Computed values

| formula | space group | experimental value | method | volume [Å³/atom] |
|---|---|---|---|---|
| CuF$_{2}$ | Pbcn, no. 60 | CuF2 (P21/c): volume 11.57 Å³/atom (diffraction) | r2SCAN+U | 11 |
| NiRh$_{6}$V$_{5}$ | Immm, no. 71 | - | DFT (r2SCAN) | 13 |
| BiCaPd$_{4}$ | F$\bar{4}$3m, no. 216 | - | DFT (r2SCAN) | 19 |
| CaCdI$_{4}$ | C2/m, no. 12 | - | r2SCAN+rVV10 | 38 |
| Er(OH)3 | P63/m | volume 8.50 Å³/atom (diffraction) | DFT (r2SCAN) | 8 |
| Fe$_{2}$InPd$_{8}$ | C2/m, no. 12 | - | DFT (r2SCAN) | 15 |
| Ga$_{2}$IrSr$_{2}$ | C2/m, no. 12 | - | DFT (r2SCAN) | 26 |
| GdNa$_{2}$O$_{4}$Tl | Fmmm, no. 69 | - | DFT (r2SCAN) | 14 |
| AlPtZr$_{2}$ | Amm2, no. 38 | - | DFT (r2SCAN) | 19 |
| AuLi$_{2}$Mg$_{6}$ | P$\bar{3}$m1, no. 164 | - | DFT (r2SCAN) | 20 |
| AlAsO4 | P21 | AlAsO4 (P3121): volume 13.63 Å³/atom (293 K, diffraction) | DFT (r2SCAN) | 16 |
| CuPuRbTe$_{3}$ | Cmcm, no. 63 | - | r2SCAN+rVV10 | 33 |
| Ta4Nb3Sn | P4/mmm | - | DFT (r2SCAN) | 18 |
| Mg3Rh4Al | P4/mmm | - | DFT (r2SCAN) | 14 |
| Cl$_{6}$CsHoMn | P312, no. 149 | - | r2SCAN+U+rVV10 | 33 |
| AlFO | P2$_{1}$/c, no. 14 | - | DFT (r2SCAN) | 11 |
| VP3O9 | Cc | - | r2SCAN+U | 12 |
| Ca$_{2}$La | Cm, no. 8 | - | DFT (r2SCAN) | 42 |
| Ge$_{6}$Mo$_{2}$Ti | C222, no. 21 | - | DFT (r2SCAN) | 15 |
| Pb$_{3}$SSe$_{2}$ | Immm, no. 71 | - | r2SCAN+rVV10 | 28 |
| Ge$_{10}$Ir$_{4}$Tm$_{5}$ | P4/mbm, no. 127 | - | DFT (r2SCAN) | 19 |
| AlCs$_{2}$F$_{6}$Tl | Fm$\bar{3}$m, no. 225 | - | DFT (r2SCAN) | 18 |
| GeMn$_{3}$Sc$_{2}$ | Ama2, no. 40 | - | DFT (r2SCAN) | 17 |
| Al$_{3}$Ni$_{4}$Ta | R$\bar{3}$m, no. 166 | - | DFT (r2SCAN) | 12 |